Computed values

ordered FeTa2S2.5Se2.5 (Cm), moments aligned ferromagnetically by DFT (PBE) → calculated bandgap 0.00 eV
TaRuAgCo (Pmmm) by LDA (VWN) → mean density of states in a window of roughly ±0.2 eV centred on EF 0.736 states/eV per atom, Fermi-surface average of vF 2.617 10⁵ m/s, degree of spin polarisation around EF -56.55 %, maximum atom-resolved spin moment 0.656 μB
GeSi7 (R3m), -0.8% biaxial strain in the (0001) plane by PET-OMat-S (machine-learned potential) → volume 20.5 Å3/atom
LaScNb2O8 (I-4) by DFT (PBE) → enthalpy of formation -3.07 eV/atom
C40 CrSi2, +2.4% [0001] uniaxial strain by DFT-LDA → harmonic average of the effective mass of holes over crystal directions 1.062 m0, E(ε) − E(0) 7.555 meV per atom, uniaxial stress σ (positive in tension) 8.688 GPa [measured: unstrained CrSi2 (C40, P6222): hole mass 5 m_e (density-of-states, approximate)]
LaYF6 (P2/m) by SCAN → calculated bandgap 7.72 eV
Pb2TeS (R-3m) by r2SCAN meta-GGA → lowest optical phonon frequency at Γ (imaginary shown as negative) 15.57 cm⁻¹
HfWN2 (P-6m2) by LDA (VWN) → mean density of states in a window of roughly ±0.2 eV centred on EF 0.176 states/eV per atom, Fermi-surface average of vF 2.826 10⁵ m/s
ZnZrI6 (R3) by HSE06@PBE → calculated Eg (direct) 2.544 eV
Pb3S2Se (I4/mmm) by DFT (PBE) → CBM effective mass 0.15 m0
ordered In0.375Ga0.375Al0.25N (P3m1) by DFT-LDA (remark: doubtful: it includes the strain energy of another functional's geometry) → enthalpy of formation -0.86 eV/atom
TiWN2 (P-6m2), at a pressure of 4 GPa by LDA+SOC (remark: doubtful: the average over energy may be far from the value at the Fermi level itself, and can even change the other way) → mean density of states in a window of roughly ±0.2 eV centred on EF 0.465 states/eV per atom
TaP (I41md), +1.12% shear strain between [100] and [001] by DFT (PBEsol) (remark: without LO-TO splitting) → maximum zone-center phonon frequency (no LO-TO splitting) 410 cm⁻¹ [measured: unstrained TaP (non-centrosymmetric body-centred tetragonal (NbAs type), I41md): highest zone-centre phonon 410.9 cm⁻¹ (single crystal, 300 K, polarized micro-Raman)]
ordered Zr0.5Hf0.5SSe, two-dimensional (2D) nanosheet by DFT (PBE) → average nearest-neighbor distance ⟨dNN⟩ 2.594 angstrom, thickness t measured between outermost atomic centres 3.221 angstrom, cell parameter a 3.723 angstrom, unit cell dimension b 6.442 angstrom, average distance from the Hf site to its 6 nearest neighbors 2.619 angstrom
Ti4V4CN7 (Amm2) by r2SCAN+rVV10 (remark: doubtful) → magnetic moment per atom 0.21 μB per atom
Sr2VSnS6 (P-3m1) by MACE-MPA-0 (machine-learned potential) → enthalpy of formation -1.04 eV/atom
monoclinic ZrO2, -1.6% isotropic strain within the (100) plane by DFT (PBE) → E(ε) − E(0) 7.704 meV per atom, ⟨σ∥⟩ (tension positive) -6.200 GPa
SbI3Cl8 (P-1) by PBE+D3(BJ) (remark: doubtful) → static dielectric constant ε0 7.3
GeZnSSe (P-6m2) by rev-vdW-DF2 → theoretical density 3.837 g cm⁻³, average nearest-neighbor distance ⟨dNN⟩ 2.434 angstrom, cell parameter a 3.891 angstrom, cell length c 16.44 angstrom, average distance from the Ge site to its 3 nearest neighbors 2.541 angstrom
FeNi3Si2 (P-3m1) by SevenNet-0 (machine-learned potential) → volume 10.8 Å3/atom
W2Ti2C3Si (P-3m1) by DFT (PBEsol) → volume 11.3 Å3/atom
stannite Cu2CdGeSe4 (I-42m) by PET-OMAD-S (machine-learned potential) → enthalpy of formation -0.32 eV/atom
SrHfCO (R3m), -1.6% isotropic strain within the (0001) plane by DFT (PBE) → cell parameter a 3.374 angstrom, cell length c 18.01 angstrom, theoretical density 8.254 g cm⁻³, average nearest-neighbor distance ⟨dNN⟩ 2.348 angstrom, minimum first-shell distance around Hf 2.206 angstrom, distance from hafnium to the furthest atom in its first coordination sphere 2.414 angstrom
CuAu-ordered GaP0.5As0.5 (P-4m2) by r2SCAN meta-GGA → lowest optical phonon frequency at Γ (imaginary shown as negative) 94.77 cm⁻¹
rhombohedral Al4C3, +1.6% isotropic strain within the (0001) plane by DFT (PBE) (remark: doubtful) → CBM effective mass 0.33 m0
Sn2NP (R-3m) by DFT (PBE) → enthalpy of formation 0.40 eV/atom
ordered Cd0.2Hg0.2Zn0.6S (R3m) by r2SCAN+rVV10 (remark: doubtful: it includes the strain energy of another functional's geometry) → enthalpy of formation -0.78 eV/atom
GeCrTe3, sheet, +1% biaxial strain in its plane by DFT (PBE) → electron affinity χ 4.60 eV
BeMg2S2Se (P3m1) by r2SCAN meta-GGA → calculated Eg (direct) 3.261 eV
ordered W0.25Mo0.75 (C2/m), ordered variant in R-3m by EAM (force field) → volume 15.8 Å3/atom
Cd3SnS2Te2 (P4/mmm), at a pressure of 2 GPa by r2SCAN meta-GGA → relative volume change -3.218 %
PbSnO3 (P4mm) by DFT-LDA → CBM effective mass 0.28 m0